Computed values

Experiment gives ZnTe (P63mc) a volume of 27.59 Å³/atom (diffraction). hexagonal zinc telluride in P6$_3$mc was studied in LDA, where its average volume per atom equals 27.0 Å3/atom.
Within LDA, CuSb$_2$Au in Cmmm is found to have an average volume per atom of 20.3 Å3/atom.
Within Stillinger-Weber (force field), ordered ZnSe$_{0.5}$Te$_{0.5}$ in R3m (-1.2% (0001) biaxial strain) is found to have an average volume per atom of 25.2 Å3/atom.
In the lab, ZnS (R3m) shows a volume of 19.85 Å³/atom (15-layer polytype, diffraction). 15R-zinc(II) sulfide in R3m was studied in r²SCAN, where its average volume per atom equals 19.6 Å3/atom.
Within WC, MgZn5O6 in P-3m1 (-1% uniaxial strain along [11-20]) is found to have an average volume per atom of 9.5 Å3/atom.
In experiments on FeP (Pnma), the volume is 11.80 Å³/atom (diffraction). Within rev-vdW-DF2, MnP-type FeP in Pnma is found to have an average volume per atom of 11.3 Å3/atom.
As measured, unstrained MoN (P63mc) has a volume of 10.01 Å³/atom (diffraction). NiAs-type MoN in P63/mmc (+0.75% biaxial strain in the (0001) plane) was studied in PBE, where its average volume per atom equals 10.2 Å3/atom.
Zr$_2$N in P4$_2$/mnm was studied in r²SCAN, where its average volume per atom equals 16.1 Å3/atom.
Within r²SCAN, NaCa$_2$Nb$_3$O$_{10}$ in P4/mmm is found to have an average volume per atom of 14.1 Å3/atom.
Within PBE, ordered Ga$_{0.5}$Al$_{0.5}$Sb in P3m1 is found to have an average volume per atom of 30.1 Å3/atom.
Measurements on GaN (P63mc) find a volume of 11.52 Å³/atom (diffraction). Within PW91, wurtzite GaN in P63mc is found to have an average volume per atom of 12.1 Å3/atom.
Within PET-OMAD-S (machine-learned potential), ordered Ga$_{0.25}$Al$_{0.75}$As in Cm (ordered, space group Cm, 46% unlike pairs) is found to have an average volume per atom of 22.9 Å3/atom.
ZrNiSi4 in P2/c was studied in MACE-MPA-0 (machine-learned potential), where its average volume per atom equals 15.3 Å3/atom.
Experimentally, SiC (R3m) has a volume of 10.33 Å³/atom (diffraction). carborundum in Imm2 was studied in RPBE, where its average volume per atom equals 11.0 Å3/atom.
Experimentally, Pt (Fm-3m) has a volume of 15.09 Å³/atom (diffraction). Within PBEsol, Pt in Fm-3m is found to have an average volume per atom of 15.1 Å3/atom.
In experiments on unstrained Ta2C (P-3m1), the volume is 13.77 Å³/atom (293 K, diffraction). anti-CdI2-type ditantalum carbide (+2% (0001) biaxial strain) was studied in PBEsol, where its average volume per atom equals 14.0 Å3/atom.
Sn$_3$SiGe$_2$ in Imm2 (-1% (001) biaxial strain) was studied in r²SCAN, where its average volume per atom equals 27.9 Å3/atom.
Experiment gives PtFe (P4/mmm) a volume of 13.70 Å³/atom (diffraction). PtFe in R$\bar{3}$m was studied in PBEsol (remark: not the ground state), where its average volume per atom equals 13.4 Å3/atom.
Ag2NiSn in Pmmn (at 20 GPa) was studied in PBEsol, where its average volume per atom equals 14.3 Å3/atom.
In experiments on Ag (Fm-3m), the volume is 16.87 Å³/atom (diffraction). Within PBE, body-centered cubic elemental silver is found to have an average volume per atom of 18.0 Å3/atom.
As measured, VO (Fm-3m) has a volume of 8.74 Å³/atom (diffraction). Within MACE-MPA-0 (machine-learned potential), vanadium(II) oxide in Pm$\bar{3}$m is found to have an average volume per atom of 12.1 Å3/atom.
Within SevenNet-0 (machine-learned potential), Ru$_3$Co$_2$Al$_5$ in P2/m (+1.5% [100] uniaxial strain) is found to have an average volume per atom of 13.0 Å3/atom.
Within PBEsol, LiCd$_5$O$_3$F$_5$ in R3m (-1% (0001) biaxial strain) is found to have an average volume per atom of 14.8 Å3/atom.
Ti2CN in P4/mmm (+1% uniaxial strain along [100]) was studied in r²SCAN, where its average volume per atom equals 9.8 Å3/atom.